DFT results

Measurements on SnSe (Pnma) find a smallest direct gap of 1.06 eV (orthorhombic layered, single crystal, 300 K, spectroscopic ellipsometry). hybrid DFT (HSE06) gives α-SnSe (Pnma) a calculated minimum direct energy gap of 1.128 eV.

Experiment gives unstrained Ba2YNbO6 (Fm-3m) a band gap of 3.8 eV (powder, diffuse reflectance). HSE06@PBE gives double perovskite BYNO (+1.5% biaxial (110) strain at constant perpendicular cell length) a calculated minimum direct energy gap of 4.710 eV.

DFT-PBEsol gives GeSiO4 (I-4, #82) (-2% isotropic strain within the (001) plane) a calculated minimum direct energy gap of 4.727 eV.

HSE06@PBE predicts that hafnium silicate (Cmmm, #65) has a calculated minimum direct energy gap of 3.818 eV.

hybrid DFT (HSE06) predicts that ZrPCl (P-4m2) (at 1 GPa) has a calculated minimum direct energy gap of 1.600 eV.

PBE0 predicts that Pb2SnTiO6 (Amm2, #38) has a calculated minimum direct energy gap of 3.630 eV.

r2SCAN+D3(BJ)-ATM gives ZrSiC2 (P3m1, #156) (+1.6% isotropic strain within the (0001) plane) a calculated minimum direct energy gap of 1.270 eV.

DFT-PBE predicts that GaAl4P5 (I-4m2, #119) (-1% isotropic strain within the (001) plane) has a calculated minimum direct energy gap of 1.724 eV.

mBJ predicts that HfZr3S8 (Pmm2, #25) has a calculated minimum direct energy gap of 1.542 eV.

PBE0@PBE gives Si3GeO8 (C2/m, #12) a calculated minimum direct energy gap of 6.780 eV.

hybrid DFT (HSE06) predicts that Al2NP (P3m1, #156) (+1% biaxial (0001) strain at constant perpendicular cell length) has a calculated minimum direct energy gap of 0.237 eV.

DFT-PBE gives SnSi4C5 (P3m1, #156) (-3.6% biaxial (0001) strain at constant perpendicular cell length) a calculated minimum direct energy gap of 1.984 eV.